Q: What does r2SCAN+rVV10 give for CuNb4Te2Se6 in C2/m, monoclinic?
A: The volume per atom is 22 Å3/atom.

Q: What does HSE06 give for LiCaAs in F-43m?
A: The volume per atom is 21 Å3/atom.

Q: What does PBEsol give for Zr6FeSn2 in P-62m, hexagonal?
A: The volume per atom is 21 Å3/atom.

Task: estimate the r2SCAN result for ScNi3Ga2 in C2/m (no spin).
Answer: volume per atom 13 Å3/atom

Q: What does HSE06+D3 give for K3BiTe3 in P213, cubic?
A: The volume per atom is 36 Å3/atom.
In experiments on it, the volume is 39.82 Å³/atom (diffraction).

Task: estimate the r2SCAN result for Hf6NiSb2 in P-62m.
Answer: volume per atom 20 Å3/atom

Task: estimate the r2SCAN result for Ag2SiS3 in Cmc21, orthorhombic.
Answer: volume per atom 21 Å3/atom

Q: What does r2SCAN+D4 give for α-Hg2MoO4 in C2/c, monoclinic?
A: The volume per atom is 16 Å3/atom.

Task: estimate the r2SCAN+rVV10 result for CsNbN2 in I-42d.
Answer: volume per atom 21 Å3/atom

Task: estimate the r2SCAN result for Ba2GaSnN in P21/m.
Answer: volume per atom 30 Å3/atom

Task: estimate the r2SCAN result for arsenopyrite-type RuSbTe.
Answer: volume per atom 22 Å3/atom

Q: What does r2SCAN+rVV10 give for omeiite (OsAs2) in Pnnm?
A: The volume per atom is 17 Å3/atom.
In experiments on OsAs2 (Pnnm), the volume is 16.66 Å³/atom (298 K, diffraction).

Q: What does HSE06 give for BaSrLa4O8 in Pmc21?
A: The volume per atom is 17 Å3/atom.

Q: What does rev-vdW-DF2 give for Y8C3O in R-3m, rhombohedral?
A: The volume per atom is 22 Å3/atom.

Q: What does r2SCAN+U+rVV10 give for Ni3O(OH)4 in P-3m1, trigonal?
A: The volume per atom is 8 Å3/atom.

Task: estimate the r2SCAN result for Nb3Ir5 in Cmmm, orthorhombic.
Answer: volume per atom 15 Å3/atom

Task: estimate the PBE0 result for Ca2ZrO4 in Pbam.
Answer: volume per atom 13 Å3/atom

Task: estimate the r2SCAN result for Hf3TaFe8 in P3m1, trigonal.
Answer: volume per atom 14 Å3/atom

Task: estimate the r2SCAN result for BaNiSi in P21/c, monoclinic.
Answer: volume per atom 24 Å3/atom

Task: estimate the r2SCAN+D4 result for Zn8AsP7Se8S16 in Cm, monoclinic.
Answer: volume per atom 21 Å3/atom

Task: estimate the r2SCAN result for Zr4SnC2 in Cmcm, orthorhombic.
Answer: volume per atom 17 Å3/atom

Q: What does r2SCAN+rVV10 give for Sr2OCl2 in Ibam, orthorhombic?
A: The volume per atom is 24 Å3/atom.

Q: What does PBEsol give for Ca4Zn3Si in Pmm2, orthorhombic?
A: The volume per atom is 25 Å3/atom.

Task: estimate the r2SCAN result for Ba3(BO3)As in P63/mmc, hexagonal.
Answer: volume per atom 23 Å3/atom
As measured, it has a volume of 22.50 Å³/atom (diffraction).